As measured, Bi2O3 (Pccn) has a volume of 17.62 Å³/atom (293 K, diffraction).
Task: estimate the PET-OMAD-S+D3(BJ) (machine-learned potential) result for ε-Bi2O3.
Answer: volume 16.3 Å³ per atom

Q: What does DFT (r2SCAN) give for CaSrHf2O6 in No. 123?
A: The volume is 13.7 Å³ per atom.